PtTe2 (space group P-3m1) by r2SCAN+rVV10, from the optical spectrum -> plasma energy of the free electrons 4.12 eV [experiment: plasma energy 3.43 eV (in the basal plane, 10 K, Drude-Lorentz fit to infrared conductivity)]
NaSrNiGe (space group Cmcm) by r2SCAN, from the optical spectrum -> plasma energy of the free electrons 2.83 eV
MgCuSn (space group F-43m) by r2SCAN, from the optical spectrum -> plasma energy of the free electrons 7.10 eV
CaNiAs (space group I4_1md) by r2SCAN, from the optical spectrum -> plasma energy of the free electrons 3.78 eV
Li2CaIn (space group Fm-3m) by r2SCAN+rVV10, from the optical spectrum -> plasma energy of the free electrons 4.20 eV
Ti2CO (space group R-3m) by r2SCAN, from the optical spectrum -> plasma energy of the free electrons 5.74 eV
Ba3CdIn2 (space group P-3m1) by r2SCAN, from the optical spectrum -> plasma energy of the free electrons 3.76 eV
Hg3SbF6 (space group P-3m1) by r2SCAN+rVV10, from the optical spectrum -> plasma energy of the free electrons 3.47 eV
SrRh2P2 (space group I4/mmm) by r2SCAN, from the optical spectrum -> plasma energy of the free electrons 4.30 eV
LiCaAl (space group Pnma) by r2SCAN, from the optical spectrum -> plasma energy of the free electrons 2.30 eV
Hf3ZrSn2C2 (space group P3m1) by r2SCAN, from the optical spectrum -> plasma energy of the free electrons 5.00 eV
PbSnTe4 (space group P3m1) by r2SCAN+rVV10, from the optical spectrum -> plasma energy of the free electrons 5.72 eV
TlBa2TeO6 (space group Fm-3m) by r2SCAN, from the optical spectrum -> plasma energy of the free electrons 3.13 eV
YCo2B2 (space group I4/mmm) by r2SCAN, from the optical spectrum -> plasma energy of the free electrons 4.33 eV
KMo3Se3 (space group P63/m), wavelength: 633, thickness: 10 by r2SCAN+rVV10, from the optical spectrum -> plasma energy of the free electrons 1.76 eV
NbMo2Al (space group P4_2/mmc) by r2SCAN, from the optical spectrum -> plasma energy of the free electrons 3.05 eV